Ni4AuCuSn2 (space group #166), +3% (0001) biaxial strain by DFT-PBEsol -> volume 14.1 Å³/atom
epsilon-iron monosilicide, pressure: 12 GPa by DFT-PBE (remark: doubtful: the gap is so narrow that the bands may be crossed or inverted) -> calculated smallest direct gap 0.169 eV; vs lab value: FeSi (P213) at ambient pressure: smallest direct gap = 0.08 eV (single crystal, 4.2 K, infrared reflectivity and THz spectroscopy)
IrFeCTe (space group #31) by DFT-PBEsol -> formation energy 0.40 eV/atom
ScVSi2 (space group #31) by DFT-PBE -> volume 15.4 Å³/atom
Ni6InAs (space group #123), -1.2% (100) biaxial strain by DFT-PBEsol -> energy relative to the unstrained cell 2.683 meV/atom, mean in-plane stress, positive in tension -2.995 GPa
In3PAs2 (space group #119) by GFN1-xTB (tight binding) (remark: without LO-TO splitting) -> highest zone-center phonon frequency 331 cm-1
ordered Pt2Ge0.5Si0.5 (space group #187) by DFT-PBE -> formation energy -0.32 eV/atom
cubic BTO (space group #221), [001]–[110] shear strain: +3.6% by MS2 -> energy relative to the unstrained cell 6.645 meV/atom, shear stress 4.662 GPa
Hf2NbTiO8 (space group #111) by DFT-PBEsol (remark: doubtful: the run may have ended in a false, metastable or unconverged electronic or spin state) -> net magnetic moment 0.00 μB/atom
CdZn3S2Se2 (space group #35), +2.4% (100) biaxial strain by PBEsol+D3 -> mean electron effective mass 0.12 m_e
CrFe2Co2Ni7 (space group P-4m2) by MS2 -> density of states within about 0.4 eV of the Fermi level 0.545 states/eV per atom, spin polarisation near the Fermi level -8.25 %, largest spin moment on one atom 3.020 μB
zinc-blende aluminum phosphide, [110]–[001] shear strain: +1.12% by DFT-r2SCAN -> lowest optical phonon at the zone centre (negative if imaginary) 437.7 cm⁻¹
KLaHfTiO6 (space group #25), (100) biaxial strain, ε_∥ = +2.4%, ε_⊥ = 0 by MACE-MPA-0 (machine-learned potential) -> energy relative to the unstrained cell 12.73 meV/atom, mean in-plane stress, positive in tension 5.768 GPa
tetragonal hafnia, -1% (001) biaxial strain by DFT-PBE -> lattice constant a 3.553 Å, lattice constant c 5.252 Å, density 10.54 g/cm³, mean distance to the nearest neighbour 2.054 Å, shortest distance from Hf to its first shell of neighbours 2.054 Å, longest distance from Hf to its first shell of neighbours 2.054 Å; vs lab value: unstrained HfO2 (phase not stated): density = 10.108 g/cm³ (X-ray diffraction)
ordered Ta0.5Nb0.5O2 (space group #14), +1.2% (100) biaxial strain by DFT-r2SCAN -> lattice constant a 5.685 Å, lattice constant b 5.004 Å, lattice constant c 5.796 Å, density 7.841 g/cm³, mean distance to the nearest neighbour 2.019 Å, shortest distance from Nb to its first shell of neighbours 2.022 Å
CuPt-ordered GaAlAs2 (space group R3m) by PET-OMAD-S+D3(BJ) (machine-learned potential) (remark: without LO-TO splitting) -> highest zone-center phonon frequency 364 cm-1